First-principles data

gold trichloride (AuCl3) (P2_1/c), under an applied pressure of 2 GPa by PET-MAD-S 1.6+D3(BJ) (machine-learned potential) => V/N 23 Å3/atom [experimental value: AuCl3 (P21/c) at ambient pressure: volume = 26.81 Å³/atom (diffraction)]
Cr2RhPt (Cmmm), at the lattice parameters of V2RhPt by PBEsol => K_0 212 GPa
ScB3N4 (Amm2), Ima2 order by PET-OMat-S (machine-learned potential) (remark: doubtful: a label or description may not fit the structure that was computed) => energy relative to the P-43m ordering -239.8 meV per atom
PbZn5S4Te2 (R3) by HSE06 => calculated E_gap 3.0 eV
BaMn2F6 (P-31m), magnetic configuration: parallel by HSE06 => largest on-site spin moment 4.641 μ_B
K2NiF4-type calcium orthogermanate (I4/mmm), -0.75% (001) biaxial strain by HSE06 => electron band mass 0.41 mₑ
ZrNiSi3 (P2/m) by PBEsol => density of states within about 0.2 eV of the Fermi energy 0.200 states/eV per atom, polycrystalline shear modulus in the Voigt-Reuss-Hill approximation 96.84 GPa, modulus of elasticity (Hill average) 241.4 GPa, Poisson's ratio (Hill) 0.246, longitudinal sound velocity v_l (polycrystalline) 7.389 km s⁻¹, aggregate shear-wave velocity V_S 4.287 km s⁻¹
Na2BePbP2 (P3m1) by LDA (remark: doubtful: the gap is so narrow that the bands may be inverted) => hole conductivity effective mass (directional harmonic mean) 0.263 mₑ
Sb2S2Se (R-3m) by LDA => V/N 24 Å3/atom
Nb3C4 (Immm), at the lattice parameters of Nb3B4 by PBEsol => calculated E_gap 0.0 eV
Fe5RuPd4 (Cmmm), biaxially strained by -3% in the (100) plane, cell otherwise fixed by PBEsol => net magnetization 1.4 μ_B/atom
Pb3Ge5Se2Te6 (Cm), uniaxial [100] strain of -0.5% by PBEsol (remark: doubtful: the gap is so narrow that the bands may be inverted) => electron band mass 0.19 mₑ
Sc6TeO4 (C2/m) by HSE06 => formation enthalpy -2.2 eV per atom
HfIr2Cu (P4/mmm) by PET-MAD-S 1.6 (machine-learned potential) => formation enthalpy -0.6 eV per atom
DyAgCu3Au (R3m) by MACE-MPA-0 (machine-learned potential) => C44 35.97 GPa, Poisson's ratio (Hill) 0.337, longitudinal sound velocity v_l (polycrystalline) 3.701 km s⁻¹, aggregate shear-wave velocity V_S 1.834 km s⁻¹, Θ_D (elastic) 240.8 K
Sc4AgNi2Zn (R-3m) by r2SCAN => K_0 99 GPa
ZrRhAgSn (F-43m) by LAK => formation enthalpy -0.4 eV per atom
FePd2 (Pnma) by r2SCAN-L => net magnetization 1.3 μ_B/atom
C11H8BrN3O (P-1), under an applied pressure of 3 GPa by r2SCAN+D3(BJ) (remark: doubtful) => electron band mass 2.36 mₑ
germanium monoselenide (GeSe) (P6_3/mmc), under an applied pressure of 2 GPa by r2SCAN => V/N 22 Å3/atom [experimental value: GeSe (Pnma) at ambient pressure: volume = 22.91 Å³/atom (diffraction)]
Cr3W6Ta2 (C2/m) by vdW-DF-C09 => density of states within about 0.4 eV of the Fermi energy 0.611 states/eV per atom
layered lithium niobite, uniaxial [1-100] strain of -1.5% by B3PW91 => calculated smallest direct gap 2.762 eV
YNiGe2 (Cmcm), +1% (010) biaxial strain by PBEsol => V/N 17 Å3/atom
Mn2IrCo2CuAl2 (P-4m2), P-4m2 ordering, 67% unlike pairs by SevenNet-0 (machine-learned potential) => V/N 13 Å3/atom
TaRu2Ni3Al4 (P4mm) by LDA => density of states within about 0.2 eV of the Fermi energy 0.545 states/eV per atom
HgPb3S2SeTe (I4mm) by PET-MAD-S 1.6 (machine-learned potential) => V/N 29 Å3/atom
Ti6GeSb (Pm-3) by MACE-MPA-0 (machine-learned potential) => lowest q = 0 optical phonon frequency ν_opt (minus sign if imaginary) 120.6 cm⁻¹
PdCuIn2 (P-6m2) by r2SCAN => formation enthalpy -0.1 eV per atom
wurtzite-derived Zn2PN3, uniaxial [100] strain of -1.2% by PBEsol => hole conductivity effective mass (directional harmonic mean) 0.833 mₑ, strain energy per atom 1.317 meV per atom, σ (uniaxial, tension positive) -3.284 GPa
strontium arsenide (Sr3As2) (Immm) by HSE06 => calculated smallest direct gap 0.720 eV, hole conductivity effective mass (directional harmonic mean) 0.687 mₑ
CrPt2Al4 (R-3m) by r2SCAN => calculated E_gap 0.0 eV
Pt2CoAl2 (I4/mmm) by PBEsol => formation enthalpy -0.5 eV per atom